Formula, Symmetry, Case, lab value, Theory, Result
C₂LaNY₂, P3̄m1, -2% isotropic strain within the (0001) plane, -, r2SCAN, minimum optical phonon frequency ω_min at the Γ point (imaginary modes negative) 104.0 cm-1
CdCu₂S₄Si, Pc, -, CdCu2S4Si (Pmn21): volume 19.24 Å³/atom (diffraction), PET-OMat-S (machine-learned potential), atomic volume 19.6 Å3/atom